DFT results

Crystal; Symmetry; Case; Method; Remark; Result; experiment
bismuth telluroiodide (BiTeI); -; 2D sheet, ε_biax = +2% in plane; GGA-PBEsol; -; "strain energy 4.330 meV atom⁻¹; avg. in-plane σ_2D (tension > 0) 0.673 N/m"; -
ScGaGeO; R-3m; -; LAK; -; calculated bandgap energy 0.00 eV; -
calcite-type aluminum orthoborate; -; -; GGA-PBEsol; -; calculated bandgap energy 5.80 eV; -
CdCuO4Pb2; P4/mmm, no. 123; -; MACE-MPA-0 (machine-learned potential); -; lowest zone-centre optic mode frequency (negative when imaginary) -117.5 1/cm; -
In2NSb; Cm; -3.6% uniaxial strain along [100]; GGA-PBE; -; volume 24.6 A^3/atom; -
MoO4Te; Cmmm, no. 65; -; LDA; -; "DOS within ~0.2 eV of E_F 0.436 states/eV per atom; spin polarization ratio near the Fermi energy 40.44 %; largest on-site spin moment 1.119 μ_B"; -
Ag6AlSn; Pmm2, no. 25; -; MACE-MPA-0 (machine-learned potential); -; bulk modulus 74 GPa; -
NaFeTaO4; P4322; -; r²SCAN; -; largest on-site spin moment 3.620 μ_B; -
SiSn; P63mc; -; GFN1-xTB (tight binding); -; volume 27.5 A^3/atom; -
zinc metavanadate (ZnV2O6); C2, no. 5; +1% uniaxial strain parallel to [001]; GGA-PBEsol; -; average electron effective mass 3.24 m0; -
Al3GaIn2N6; P31m, no. 157; -2.4% uniaxial strain parallel to [0001]; GGA-PBE; -; "unit-cell parameter a 5.723 angstrom; lattice parameter c 5.230 angstrom; ρ_calc 5.197 g/cm3; ⟨d_NN⟩ 1.942 angstrom; shortest center-to-vertex distance in the N coordination polyhedron 1.872 angstrom; longest N bond length in the first coordination shell 2.175 angstrom"; -
CdInO4Sc; R3m, no. 160; +1.5% uniaxial strain parallel to [0001]; SevenNet-0 (machine-learned potential); -; "strain energy 1.533 meV atom⁻¹; uniaxial stress σ (positive in tension) 2.307 GPa"; -
S3Se5W4; Cm, no. 8; +0.75% (100) biaxial strain; CHGNet 0.3.0+D3(BJ) (machine-learned potential); -; volume 19.1 A^3/atom; -
Ti4NiCu3Al4; Pm; -; LDA; doubtful: it includes the strain energy of another functional's geometry; E_form -0.31 eV/atom; -
Hg2SeTe; P3m1, no. 156; in the unit cell of Cd2SeTe; r2SCANh; doubtful: the k-mesh, or the interpolation on it, may be too coarse; calculated smallest direct gap 0.237 eV; -
LiC; Immm; +3% uniaxial strain along [001], other dimensions held; PBE+D3(BJ); -; calculated smallest direct gap 3.357 eV; -
GaIn2N5Sc2; R3m, no. 160; -; GGA-PBEsol; -; volume 11.4 A^3/atom; -
CdI2-type hafnium diselenide; -; -1.5% strain along [11-20], no Poisson relaxation; r2SCAN+rVV10; -; calculated bandgap energy 0.62 eV; unstrained HfSe2 (P-3m1): band gap 1.1 eV
low cristobalite (silica); -; -1.5% uniaxial strain parallel to [001]; Vashishta (force field); without LO-TO splitting; top zone-centre optical mode 596 1/cm; unstrained SiO2 (P41212): highest zone-centre phonon 1196 cm⁻¹ (powder, infrared spectroscopy)
layered perovskite potassium tetrafluoronickelate(II); -; +2.4% (001) biaxial strain; GGA-PBEsol; -; volume 15.3 A^3/atom; unstrained K2NiF4 (I4/mmm): volume 14.99 Å³/atom (diffraction)
InN2Sc; P4/mmm, no. 123; -; r2SCANh; -; calculated smallest direct gap 1.955 eV; -
fluorite-type SnO2; Fm-3m; -; MACE-MPA-0 (machine-learned potential); -; bulk modulus 224 GPa; SnO2 (rutile, P42/mnm): bulk modulus 218 GPa (K' assumed 7)
CrMoN2; P3m1, no. 156; -3% uniaxial strain parallel to [1-100]; LDA; -; DOS within ~0.4 eV of E_F 0.549 states/eV per atom; -
MgPbSn; Fmmm; on the lattice of AgPbSn; LDA; -; DOS within ~0.2 eV of E_F 0.437 states/eV per atom; -